Simulation summary

- wolframite-type FeVO4 [P2/c]: r2SCAN+U maximum local moment m_max 3.90 μ_B, magnetization 0.00 T, magnetic energy difference ΔE = E_other − E_FM (lowest-energy other order) -28 meV per magnetic atom [measured: FeVO4 (P-1): ordered moment = 4.51 μB (for Fe, the largest of three sites, along the ellipse's major axis, at 2 K, by neutron diffraction)]